Task: estimate the PET-MAD-S 1.6 (machine-learned potential) result for ZrSiC2 [Cm].
Answer: Debye temperature from elastic constants 502.4 K

Q: What does PBEsol give for PbZnS2 (lead zinc sulfide) [R3m]?
A: The formation energy from the elements is -0.57 eV per atom.

Q: What does RPBE give for neutral V(Sb) in ordered In0.5Al0.25Ga0.25As0.75Sb0.25 [Pm] (32 atoms/cell) (remark: doubtful: the moment doesn't fit the electron count, so bands are partly filled on this k-mesh)?
A: The net μ_spin per cell is 0.503 Bohr magnetons and the maximum local spin moment is 0.190 Bohr magnetons.

Q: What does MACE-MPA-0+D3(BJ) (machine-learned potential) give for a neutral Sn-on-S antisite (site 1 of 2) in SnPtS2Se2 [P3m1] (24-atom cell, from the pure elements)?
A: The defect formation enthalpy ΔHf is 1.66 eV.

Q: What does r²SCAN give for the (010) surface of Cd3SeTe2 [Imm2] (6.7 Å film)?
A: The avg. NN distance rNN is 2.701 Å, the film thickness measured between the outermost atomic centers is 4.910 Å and the minimum nearest-neighbour distance is 2.637 Å.

Q: What does LDA give for Mn(Cu) in CuS2 (copper sulfide) [Pa-3] (site fraction 1/8) (remark: doubtful: it includes the strain energy of another functional's geometry)?
A: The ΔE_sub is -1.25 eV.

Q: What does PBE give for Bi2O2Se [I4/mmm]?
A: The length of lattice vector a is 3.927 Å, the unit cell dimension c is 12.40 Å, the D_calc is 9.186 g/cm^3, the avg. NN distance rNN is 2.538 Å and the minimum nearest-neighbour distance is 2.342 Å.
As measured, it has a = 3.88, c = 12.16 Å (tetragonal layered).

Task: estimate the PBEsol result for the (010) surface of Cu2GeSe3 [Cc] (17.6 Å film).
Answer: electron affinity 4.78 eV

Q: What does PBE give for Pb(Al) in alpha-Al (6.25% Pb substitution)?
A: The density of states N(E) averaged over approximately EF ± 0.4 eV is 0.404 states/eV per atom.

Q: What does PET-OMat-S (machine-learned potential) give for P(Te) (next to 3 Mg and 1 Zn) in ordered Mg0.5Zn0.5Te [P3m1] (site fraction 1/18)?
A: The ΔE_sub is 0.95 eV.

Q: What does PBEsol give for K(Ba) in Ba2CaWO6 (barium calcium tungsten oxide) [I4/m] (site fraction 1/6) (remark: doubtful: the moment doesn't fit the electron count, so bands are partly filled on this k-mesh)?
A: The theoretical maximum gap around the Fermi energy is 2.937 eV and the theoretical energy gap between occupied and unoccupied states is 0.000 eV.
Measurements on undoped Ba2CaWO6 (I4/m) find a band gap of 3.6 eV (powder, diffuse reflectance).

Q: What does MACE-MPA-0 (machine-learned potential) give for MgScSe2I [I-4m2]?
A: The G_VRH is 12.81 GPa, the Young's modulus (Voigt–Reuss–Hill average) is 34.50 GPa, the elastic stiffness c11 is 47.80 GPa, the elastic stiffness c12 is 23.97 GPa, the elastic stiffness c13 is 32.65 GPa and the elastic stiffness c33 is 79.10 GPa.